Simulation summary

YCl3 in C2/m was studied in PBE+D3, where its formation energy from the elements equals -2.44 eV per atom. Experimentally, it has a formation enthalpy of -2.545 eV/atom (298 K, solution calorimetry). Fe2Ge3 in P-4c2 was studied in BEEF-vdW, where its formation energy from the elements equals -0.02 eV per atom. Within r2SCANh, eta-TiNi₃ in #194 is found to have a formation energy from the elements of -0.46 eV per atom. In experiments on it, the formation enthalpy is -33.5 kcal/mol (hexagonal, 298 K). Within revPBE+D3, D019 LaAl₃ is found to have a formation energy from the elements of -0.41 eV per atom. When it is measured, the formation enthalpy is -176 kJ/mol (powder, direct calorimetry).